Calculations on ordered Al0.5Ga0.5Sb0.75As0.25 in #156 with CAM-B3LYP yield a theoretical lowest direct band-gap energy E_dir of 3.092 eV and a median energy of optical transitions of 6.678 eV.
Calculations on Ga2STe2 in Imm2 (+0.75% biaxial strain in the (100) plane) with r2SCAN yield a theoretical lowest direct band-gap energy E_dir of 1.893 eV.
With DD-r2SCANH, we obtain for KAlTe2 in C2/c a theoretical lowest direct band-gap energy E_dir of 3.722 eV.
Calculations on CuCoSnSe4 in #74 with HSE06 yield a theoretical lowest direct band-gap energy E_dir of 0.634 eV.
With HSE06, we obtain for ordered GaP0.4As0.2Sb0.4 in #44 a theoretical lowest direct band-gap energy E_dir of 0.957 eV.
Calculations on Sn3GeTe4 in P2/c (+3% uniaxial strain along [001], other dimensions held) with HSE06 yield a theoretical lowest direct band-gap energy E_dir of 0.415 eV and a median energy of optical transitions of 1.876 eV.
Calculations on BaCu2SiSe4 in I222 (+0.8% uniaxial strain along [100]) with r2SCAN yield a theoretical lowest direct band-gap energy E_dir of 0.934 eV. When unstrained BaCu2SiSe4 (P3221) is measured, the band gap is 2.62 eV (powder).
With HSE06, we obtain for Mg2Hg3ZnS6 in #156 (at 0.5 GPa) a theoretical lowest direct band-gap energy E_dir of 1.501 eV and a directionally averaged hole effective mass (harmonic mean) of 0.441 m_e.